Simulation summary

PdNi5Te6Se2 (space group R3m), -1% (0001) biaxial strain by DFT (r2SCAN) => density of states within about 0.4 eV of the Fermi level 0.575 states/eV per atom, energy relative to the unstrained cell 1.725 meV/atom, mean in-plane stress, positive in tension -1.177 GPa
hcp Co (space group P63/mmc), spins up-down-up-down by DFT (LDA) => density of states within about 0.4 eV of the Fermi level 2.477 states/eV per atom, largest spin moment on one atom 0.000 μB, energy relative to the parallel start 107.9 meV per Co atom [measured: Co (P63/mmc): ordered moment = 1.71 μB (powder, for Co)]
Cu8In2Sb (space group C2/m) by DFT-PBEsol => density of states within about 0.4 eV of the Fermi level 0.261 states/eV per atom
Al2B5N4Sb3 (space group R3m) by rev-vdW-DF2 => density of states within about 0.4 eV of the Fermi level 0.247 states/eV per atom